DFT results

| Compound | Symmetry | Case | Functional | Remark | Result | experimental value |
|---|---|---|---|---|---|---|
| CaSnSe2 | R-3m | - | PET-OMat-S (machine-learned potential) | - | average volume per atom 27.7 Å³/atom | - |
| CuGaC4N4 | P-43m | +0.75% uniaxial strain along [111] | DD-RSH-CAM | - | calculated band gap Eg 7.37 eV | - |
| delafossite copper(I) aluminate | R-3m | -2% biaxial strain in the (11-20) plane | r²SCAN | - | wavenumber of the lowest-lying optical phonon at the Brillouin zone centre (negative if imaginary) 149.1 cm-1; isotropic average of the lattice thermal conductivity tensor at room temperature 73.29 W m⁻¹ K⁻¹; lattice contribution to the thermal conductivity normal to the c axis at room temperature 66.83 W m⁻¹ K⁻¹; c-axis phonon thermal conductivity κph at room temperature 86.22 W m⁻¹ K⁻¹; directionally averaged lattice thermal conductivity at room temperature without isotope scattering 74.64 W m⁻¹ K⁻¹ | unstrained CuAlO2 (delafossite, R-3m): thermal conductivity 3.5 W/(m K) (298 K), thermal conductivity 3.5 W/(m K) (298 K, bulk material) |
| ZrSnPtS4Se2 | Cm | - | LDA | doubtful: it includes the strain energy of another functional's geometry | enthalpy of mixing ΔH_mix from the Cm end members ZrSn2S4Se2 and ZrPt2S4Se2 0.605 meV atom⁻¹ | - |
| Ba2Cd3Ge | R-3m | - | PBEsol | - | incompressibility 42 GPa | - |
| YInSTe | R3m | - | WC | doubtful | average electron effective mass 0.69 m0 | - |
| BaRh2As | R-3m | - | PBEsol+DMFT | - | long-time d-shell moment in the paramagnet (maximum over sites) 0.037 Bohr magnetons; largest instantaneous d-shell magnetic moment 1.108 Bohr magnetons; quasiparticle mass enhancement 1.093 | - |
| ZrMoS4 | Pmmn | - | BEEF-vdW | - | enthalpy of formation -1.05 eV/atom | - |
| β-gallia | - | -1.5% biaxial strain in the (010) plane | mBEEF | - | calculated band gap Eg 3.10 eV | unstrained Ga2O3 (beta, monoclinic, C2/m): band gap 4.6 eV (powder, 300 K, diffuse reflectance) |
| HfZr3F8 | R3m | - | rev-vdW-DF2 | doubtful: it includes the strain energy of another functional's geometry | enthalpy of formation -2.91 eV/atom | - |
| SrMgO2 | P4/nmm | on the lattice of BaMgO2 | HSE06 | - | calculated band gap Eg 4.07 eV | - |
| Cd3MgS3Se | P3m1 | - | r²SCAN | - | wavenumber of the lowest-lying optical phonon at the Brillouin zone centre (negative if imaginary) 30.50 cm-1; lattice contribution to the thermal conductivity normal to the c axis at room temperature 8.762 W m⁻¹ K⁻¹ | - |
| Ru3Zn | Pmmm | - | rev-vdW-DF2 | - | N(E) within ~0.2 eV of EF 0.991 states/eV per atom; average vF 3.929 10⁵ m/s | - |
| BaScAgS2Se | Cmcm | - | r²SCAN+D3(BJ) | - | ⟨ε∞⟩ 6.822; zero-frequency electronic refractive index (directional average) 2.612 | - |
| CsRbHOCl | P1 | +0.75% biaxial strain in the (001) plane | HISS | - | wavenumber of the lowest-lying optical phonon at the Brillouin zone centre (negative if imaginary) 34.93 cm-1 | - |
| Mg2Ge4TeS2Se3 | Cm | - | PET-OMAD-S (machine-learned potential) | doubtful: the cell and its end members may not have kept one structure | enthalpy of mixing ΔH_mix from the Cm end members Mg2Ge4S3Se3 and Mg2Ge4Te3Se3 7.042 meV atom⁻¹ | - |
| Hg2Cd2Se2TeS | P1 | - | mBEEF | - | average electron effective mass 0.04 m0 | - |
| ZrHfSe2Te2 | P2/m | - | optB86b-vdW | - | enthalpy of formation -1.10 eV/atom | - |
| barium polonide | Fm-3m | - | r²SCAN | - | static dielectric constant ε0 12.4 | - |
| LiSbTe2 | P4mm | - | PBEsol+SOC | - | calculated band gap Eg 0.00 eV | - |
| Ta3NbAsP3 | Cm | - | HSE06 | doubtful: it includes the strain energy of another functional's geometry | enthalpy of formation -1.03 eV/atom | - |
| CaAs2 | C2/m | - | r²SCAN | - | enthalpy of formation -0.76 eV/atom | - |
| Ga3Al4P6Sb | R3m | - | PET-MAD-S 1.6 (machine-learned potential) | - | C44 38.65 GPa; Poisson's ratio νH in the Hill approximation 0.258; HV (empirical estimate) 6.503 GPa; polycrystalline P-wave velocity 6.192 km s⁻¹; isotropic aggregate VS 3.535 km s⁻¹; Debye temperature ΘD from the average sound velocity 420.6 K | - |
| In2Ga2PAs3 | P3m1 | +2.4% uniaxial strain along [0001] | r²SCAN+rVV10+SOC | - | E_strained − E_unstrained 5.729 meV atom⁻¹; uniaxial stress (+ tensile, − compressive) 3.034 GPa | - |